compound & space group & system & theory & computed band gap [eV] & measured \\
\hline
hexagonal Hg$_3$AsSe$_4$I & P6$_3$mc & at 3 GPa & RPBE & 1.38 & Hg3AsSe4I (P63mc) at ambient pressure: band gap 2.13 eV (optical absorption) \\